DFT results

According to PBEsol, Na2CaSnSTe3 (Cm) has a density of 3.554 g/cm³, a mean distance to the nearest neighbour of 2.651 Å, a lattice constant a of 9.031 Å, a lattice constant b of 9.495 Å, a lattice constant c of 7.873 Å and a β of the conventional cell of 120.9 °. According to PBEsol, ordered Al0.75In0.25Se (No. 221) (uniaxial strain ε = +0.8% along [110]) has a density of 5.031 g/cm³, a mean distance to the nearest neighbour of 2.758 Å, a shortest distance from Al to its first shell of neighbours of 2.758 Å, a longest distance from Al to its first shell of neighbours of 2.767 Å and a mean transverse strain of -0.320 %. At the r²SCAN level, NiZr4Si (No. 97) shows a density of 6.611 g/cm³, a mean distance to the nearest neighbour of 2.750 Å, a lattice constant a of 6.516 Å, a lattice constant c of 5.344 Å and a mean distance from the Si site to its 10 nearest neighbours of 2.766 Å. According to r²SCAN, B2 MnZn (No. 221) has a density of 6.998 g/cm³, a mean distance to the nearest neighbour of 2.647 Å, a lattice constant a of 3.056 Å and a mean distance from the Zn site to its 8 nearest neighbours of 2.647 Å. As measured, it has a = 3.07 Å (diffraction). At the PBEsol level, rock-salt SnSe (No. 225) (uniaxial strain ε = +2.4% along [110]) shows a density of 6.196 g/cm³, a mean distance to the nearest neighbour of 2.970 Å, a shortest distance from Se to its first shell of neighbours of 2.970 Å, a longest distance from Se to its first shell of neighbours of 2.987 Å and a mean transverse strain of -0.766 %. Experimentally, unstrained SnSe (orthorhombic, Pnma) has a density of 6.179 g/cm³ (300 K). At the r²SCAN level, A15 BiNb3 shows a density of 10.56 g/cm³, a mean distance to the nearest neighbour of 2.755 Å, a lattice constant a of 5.352 Å and a mean distance from Bi to its 12 nearest neighbours of 2.992 Å. When BiNb3 (Pm-3n) is measured, a = 5.32 Å (A15). According to r²SCAN, ordered Sn0.5Ge0.5S2 (No. 82) has a density of 3.335 g/cm³, a mean distance to the nearest neighbour of 2.254 Å, a mean distance from Ge to its 4 nearest neighbours of 2.222 Å and a mean distance from Sn to its 4 nearest neighbours of 2.419 Å. According to r²SCAN, Ru (No. 223) has a density of 12.06 g/cm³, a mean distance to the nearest neighbour of 2.476 Å, a lattice constant a of 4.810 Å and a mean distance from the Ru site to its first shell of neighbours of 2.771 Å. Experiment gives Ru (hcp, P63/mmc) a density of 12.36 g/cm³ (293 K, X-ray diffraction).